Computed values

At the PET-OMAD-S (machine-learned potential) level, zinc blende Si0.5Ge0.5 shows an energy difference ΔE with respect to the Pmma phase of 1.41 meV per atom.
According to GGA-PBEsol, Mn3Fe3Ge2 (space group P-6m2) (-4.5% uniaxial strain along [0001], other dimensions held) has a mean distance to the closest neighbouring atom of 2.425 Å, a shortest Mn–neighbor distance in the first coordination shell of 2.410 Å and a maximum first-shell Mn–neighbour separation r_max of 2.645 Å.
At the LDA level, ordered AlSe0.25S0.75 (space group P3m1) shows an average volume per atom of 21.6 A^3/atom.
According to GGA-PBEsol, tantalum vanadium selenide (Ta3VSe10) (space group Cm) (+1% equibiaxial strain in (001)) has an average volume per atom of 28.4 A^3/atom.
At the HSE level, rutile NbO2 (space group P42/mnm) (under 6 GPa pressure) shows a calculated bandgap energy of 0.00 eV. In the lab, NbO2 (I41/a) at ambient pressure shows a band gap of 0.88 eV.
According to GGA-PBE, zinc-blende BeS (space group F-43m) (-1% uniaxial strain along [001]) has a hole eff. mass (directional harmonic avg.) of 0.461 m_e, an E(ε) − E(0) of 0.563 meV per atom and a σ_uniaxial (tensile > 0) of -1.216 GPa.
According to GGA-PBE, Y4Pd4AlBi intermetallic (space group P4/m) (+1.5% uniaxial deformation along [100]) (remark: doubtful) has an E(ε) − E(0) of 1.309 meV per atom.
At the rigid-ion Morse (force field) level, Al2O3 (space group Pna21) (+2% biaxial strain in the (001) plane, other dimensions held) shows an E(ε) − E(0) of 12.02 meV per atom and an avg. in-plane stress (+ = tension) of 10.64 GPa.
According to GGA-PBE, TiCrSe2 (space group P-3m1) has a ΔH_f of -0.69 eV atom⁻¹.
At the GGA-PBEsol level, TiZn intermetallic (space group Pm-3m) (lattice fixed to that of MnZn) shows a bulk modulus K of 251 GPa.
At the r2SCAN+rVV10 level, TaPtS2Se2 (space group C2/m) shows a ΔH_f of -0.65 eV atom⁻¹.
According to GGA-PBE, Pt3Al intermetallic (space group Pm-3m) has a density of states within about 0.2 eV of the Fermi energy of 0.699 states/eV per atom and a ⟨v_F⟩ of 3.748 10⁵ m/s.
At the GGA-PBEsol level, ordered Hf0.5Ti0.5O2 (space group Pc) shows an average volume per atom of 10.7 A^3/atom.
According to PET-OMAD-S (machine-learned potential), rock salt RbCl (space group Fm-3m) has an average volume per atom of 35.0 A^3/atom. When RbCl (Fm-3m) is measured, the volume is 35.63 Å³/atom (diffraction).
At the mBJ level, InGaScAlO6 (space group R3) (+0.5% uniaxial deformation along [0001]) shows a calculated lowest direct band-gap energy E_dir of 5.020 eV.
At the GGA-PBEsol level, CoMn intermetallic (space group R-3m) (remark: doubtful) shows a ΔH_f of 0.03 eV atom⁻¹.